Computed values

r²SCAN predicts that Sc2B3N5 in I-4m2 has an average volume per atom of 8.7 Å³ per atom.

PBEsol predicts that Sr2InBi5 in #65 (under +4.5% shear between [100] and [010]) has an electronic DOS in a window of about ±0.2 eV centered on the Fermi energy of 0.655 states/eV per atom and a shearing stress of 1.220 GPa.

r²SCAN predicts that Sc4GaN5 in I-4m2 has a θ_D^el of 509.2 K.

vdW-DF3-opt1 gives YFe in #194 an electronic DOS in a window of about ±0.2 eV centered on the Fermi energy of 1.024 states/eV per atom and an average Fermi velocity of 2.907 10⁵ m/s.

PBEsol gives VMoCu14 in #44 an electronic DOS in a window of about ±0.4 eV centered on the Fermi energy of 0.616 states/eV per atom, a spin polarisation near the Fermi level of 9.63 % and a largest single-site spin moment (m_max) of 1.411 μB.

SevenNet-0 (machine-learned potential) gives RuAg3Cu4 in #10 an average volume per atom of 14.7 Å³ per atom.

MS-B86bl predicts that RbKBa2P2 in P-4m2 has an average volume per atom of 39.4 Å³ per atom.

PBEsol predicts that FePtSi in #194 (in the FeNiSi lattice) has a total magnetic moment per atom of 0.07 μ_B/atom.

r²SCAN predicts that TcPt3O6 in Cmmm (-3% biaxial strain in the (010) plane) has an electronic DOS in a window of about ±0.2 eV centered on the Fermi energy of 0.433 states/eV per atom, a strain energy E_s of 24.37 meV atom⁻¹ and a mean in-plane normal stress in the tension-positive convention of -11.01 GPa.

PBEsol predicts that Cs6AgAuS2 in P-6m2 has a hole effective mass (harmonic mean over directions) of 3.228 m₀.

HSE06+D3 gives C3H12AlN in R3m (+1.2% biaxial strain in the (11-20) plane) a lattice parameter c of 6.634 angstrom, a ρ of 0.921 g cm⁻³, a ⟨d_NN⟩ of 1.233 angstrom, a shortest C–X distance (X in the first shell) of 1.090 angstrom, a longest C bond length in the first coordination shell of 1.093 angstrom and an ε_zz (z normal to the (11-20) plane) of -1.257 %.

HSE06 gives MgCrO3 in Cmcm a largest single-site spin moment (m_max) of 2.005 μB.

PBEsol gives Mg4SnSe5 in #166 (under +1.12% shear between [0001] and [11-20]) (remark: doubtful) a CBM effective mass of 0.27 m₀.

PET-OMat-S (machine-learned potential) gives BaCaRh4In2 in #10 ((001)-plane biaxial strain: +2.4%) an average volume per atom of 25.7 Å³ per atom.

HSE06 gives Co4AgSn5 in #123 a total magnetic moment per atom of 0.76 μ_B/atom.

r2SCAN+D3(BJ) gives SnGeS2Se2 in #8 ((100)-plane biaxial strain: -1%) (remark: doubtful) a CBM effective mass of 0.41 m₀.

rSCAN gives MgHgTe2 in #31 (uniaxial strain ∥ [010]: -1.5%) a hole effective mass (harmonic mean over directions) of 0.415 m₀, a strain energy E_s of 0.960 meV atom⁻¹ and an axial stress under uniaxial loading (tensile positive) of -0.585 GPa.

HISS gives Nb2CrFe3 in #194 (uniaxial strain ∥ [0001]: +2.4%) a total magnetic moment per atom of 1.25 μ_B/atom.

rVV10 gives C5H10N2O5 in #15 a cell parameter a of 18.89 angstrom, a unit-cell edge length b of 6.443 angstrom, a lattice parameter c of 6.244 angstrom, a ρ of 1.558 g cm⁻³, a ⟨d_NN⟩ of 1.108 angstrom and a ∠(a, c) of the conventional cell of 90.44 degrees. When C5H10N2O5 (C2/c) is measured, a = 18.725, b = 6.512, c = 6.421 Å (150 K, X-ray diffraction, on the paper's own axes).

r2SCANh gives Al6P3AsSb2 in P3m1 a calculated bandgap of 1.02 eV.

mBEEF gives Ba6SiGeO2 in #121 (uniaxial strain ∥ [110]: -3%) a strain energy E_s of 6.022 meV atom⁻¹ and an axial stress under uniaxial loading (tensile positive) of -1.893 GPa.

WC predicts that Hf4Mn in I4/m (on the lattice of Ta4Mn) has an electronic DOS in a window of about ±0.2 eV centered on the Fermi energy of 0.920 states/eV per atom.

PET-MAD-S 1.6 (machine-learned potential) gives Ga5N2PAs2 in #160 a compression modulus of 96 GPa.

r2SCAN+D3(BJ) gives V2CO in P63/mmc (+3.6% shear strain between [0001] and [1-100]) an electronic DOS in a window of about ±0.2 eV centered on the Fermi energy of 0.553 states/eV per atom, a strain energy E_s of 3.980 meV atom⁻¹ and a shearing stress of 3.875 GPa.